crystal; space group; functional; atomic volume [Å3/atom]; expt.
monoclinic La2O6S; C2/c, no. 15; HSE; 13.8; -
monoclinic Ti4N; C2/m, no. 12; r²SCAN; 14.5; -
monoclinic Ti4CO5; C2/m, no. 12; r²SCAN; 10.8; -
D03 Fe3Ga; Fm-3m; r²SCAN; 12.1; Fe3Ga (Pm-3m): volume 12.67 Å³/atom (diffraction)